Calculated properties

As measured, CaSnSiO5 (C2/c) has a volume of 12.17 Å³/atom (diffraction). AFQMC gives malayaite (CaSnSiO5) (structure from r2SCAN relaxation) (remark: in a supercell of 16 atoms, carried to the infinite crystal by the RPA) a volume per atom of 12.2 Å3/atom.
Experiment gives YAu2 (I4/mmm) a formation enthalpy of -253.8 kJ/mol (high-temperature direct synthesis calorimetry). HSE06 hybrid DFT predicts that YAu2 (space group I4/mmm) has a ΔHf of -0.88 eV per atom.
When IrAs3 (Im-3) is measured, the bulk modulus is 150 GPa (skutterudite). LAK gives IrAs3 (space group Im-3) a bulk modulus K of 127 GPa.
In experiments on SrB6 (Pm-3m), the band gap is 1.15 eV (cubic hexaboride, single crystal, ARPES). HISS gives strontium boride (SrB6) (space group Pm-3m) (structure from r2SCAN relaxation) a calculated direct band gap of 0.60 eV.